Computed values

Within HSE06, ZnMnSr$_2$O$_2$S$_2$ (Cm, No. 8) is found to have a calculated largest gap near E$_F$ of 3.180 eV, a calculated energy separation between the highest filled and lowest empty states of 3.180 eV and a highest spin moment of any atom of 4.384 μ_B.

double perovskite NbCoSr$_2$O$_6$ (Fm-3m, No. 225) was studied in RS-DDH, where its calculated largest gap near E$_F$ equals 3.641 eV and its calculated energy separation between the highest filled and lowest empty states equals 3.641 eV.

Within vdW-DF3-opt1, 2H-molybdenum disulfide is found to have a calculated largest gap near E$_F$ of 0.828 eV and a calculated energy separation between the highest filled and lowest empty states of 0.828 eV.

Within PBE0-1/3, ReCa$_2$LiO$_6$ (C2/m, No. 12) is found to have a calculated largest gap near E$_F$ of 4.838 eV and a calculated energy separation between the highest filled and lowest empty states of 4.838 eV.

Within OFR2, 2H-copper aluminum oxide (P6$_3$/mmc, No. 194) is found to have a calculated largest gap near E$_F$ of 2.001 eV and a calculated energy separation between the highest filled and lowest empty states of 2.001 eV.

Within HSE06, the C$_\text{i}^{0}$ defect in Si$_4$CGe$_3$ (C2, No. 5) (calculated in a cell of 64 atoms) is found to have a calculated largest gap near E$_F$ of 0.733 eV and a calculated energy separation between the highest filled and lowest empty states of 0.733 eV.

Within HISS, the Zr$_\text{Te}$ defect in beta-tellurium trioxide (1 of 8 replaced) is found to have a calculated largest gap near E$_F$ of 3.087 eV, a calculated energy separation between the highest filled and lowest empty states of 0.000 eV, a total spin magnetic moment of the cell of 2 μ_B and a highest spin moment of any atom of 0.206 μ_B. Experimentally, undoped TeO3 (VF3-type rhombohedral (phase I, beta-TeO3), R-3c) has a band gap of 3.25 eV (powder).

Se substituting for Cl in ThTlTe2Cl (P-1) (1 in 6) was studied in B3PW91, where its calculated largest gap near E$_F$ equals 1.549 eV and its highest spin moment of any atom equals 0.317 μ_B.

The Sn$_\text{Pt}^{0}$ defect (next to 3 S and 3 Se) in Pt$_3$SnS$_3$Se$_5$ (Pm, No. 6) (calculated in a cell of 24 atoms) was studied in HSE06+D3(BJ), where its calculated largest gap near E$_F$ equals 0.762 eV and its calculated energy separation between the highest filled and lowest empty states equals 0.762 eV.

Ga4Al4As5Sb3 (P3m1) was studied in MN15, where its calculated largest gap near E$_F$ equals 1.919 eV and its calculated energy separation between the highest filled and lowest empty states equals 1.919 eV.

Within optB88-vdW, the C$_\text{Ga}$ defect in β-gallium(II) sulfide (P6$_3$/mmc, No. 194) (x_C = 6.25%) is found to have a calculated largest gap near E$_F$ of 0.273 eV and a calculated energy separation between the highest filled and lowest empty states of 0.000 eV. In the lab, undoped GaS (P63/mmc) shows a band gap of 2.5 eV.

Within mTASK, Ruddlesden-Popper Ba2ZrO4 (I4/mmm) is found to have a calculated largest gap near E$_F$ of 4.452 eV and a calculated energy separation between the highest filled and lowest empty states of 4.452 eV.

Within r2SCAN, the Sb$_\text{Te}$ defect in TlKTe$_2$ (I4/mcm, No. 140) (1 of 16 replaced) is found to have a calculated largest gap near E$_F$ of 0.258 eV and a calculated energy separation between the highest filled and lowest empty states of 0.258 eV.

Within HSE06, the Pt$_\text{Si}$ defect in magnesium orthosilicate (Mg$_2$SiO$_4$) (P-3m1, No. 164) (1 of 6 replaced) is found to have a calculated largest gap near E$_F$ of 3.958 eV and a calculated energy separation between the highest filled and lowest empty states of 3.958 eV. In experiments on undoped Mg2SiO4 (forsterite, Pnma), the band gap is 8.7 eV (300 K, normal-incidence specular reflectance).

Within r2SCAN50, Ga$_8$P$_5$As$_3$ (P1, No. 1) is found to have a calculated largest gap near E$_F$ of 4.028 eV and a calculated energy separation between the highest filled and lowest empty states of 4.028 eV.

Within LDA, Al$_5$InP$_2$As$_4$ (Pm, No. 6) is found to have a calculated largest gap near E$_F$ of 0.950 eV and a calculated energy separation between the highest filled and lowest empty states of 0.950 eV.

A neutral Au vacancy in Sr2AuSb (Fm-3m) (32-atom cell) was studied in HSE12s (remark: doubtful), where its calculated largest gap near E$_F$ equals 0.391 eV and its total spin magnetic moment of the cell equals 1 μ_B.

Within PBEsol0, the Se$_\text{O}$ defect (site 4 of 4) in post-titanite CaGe$_2$O$_5$ (1 of 20 replaced) is found to have a calculated largest gap near E$_F$ of 3.467 eV and a calculated energy separation between the highest filled and lowest empty states of 3.467 eV.

ScY$_3$O$_6$ (R-3, No. 148) was studied in DD-PBE0, where its calculated largest gap near E$_F$ equals 7.021 eV and its calculated energy separation between the highest filled and lowest empty states equals 7.021 eV.

The V$_\text{I}^{0}$ defect in a sheet of cadmium iodide (CdI$_2$) (calculated in a cell of 36 atoms) was studied in LDA, where its calculated largest gap near E$_F$ equals 2.308 eV and its calculated energy separation between the highest filled and lowest empty states equals 0.000 eV.

The Cu$_\text{Ag}$ defect in AgNCO (Cmcm, No. 63) (x_Cu = 25%) was studied in r2SCAN+D4, where its calculated largest gap near E$_F$ equals 2.325 eV and its calculated energy separation between the highest filled and lowest empty states equals 2.325 eV. In the lab, undoped AgNCO (Cmcm) shows an optical gap of 4.0 eV (optical).

Within HSE06+D3(BJ), a neutral At vacancy in AlSeAt (C2/m) (36-atom cell) is found to have a calculated largest gap near E$_F$ of 1.660 eV, a calculated energy separation between the highest filled and lowest empty states of 1.660 eV, a total spin magnetic moment of the cell of 1 μ_B and a highest spin moment of any atom of 0.223 μ_B.

Within HSE06, Cu$_3$K$_3$P$_2$ (R-3m, No. 166) is found to have a calculated largest gap near E$_F$ of 2.107 eV and a calculated energy separation between the highest filled and lowest empty states of 2.107 eV.

Within DD-RSH-CAM, the Al$_\text{In}$ defect in indium niobate (InNbO$_4$) (P2/c, No. 13) (x_Al = 12.5%) is found to have a calculated largest gap near E$_F$ of 6.002 eV and a calculated energy separation between the highest filled and lowest empty states of 6.002 eV.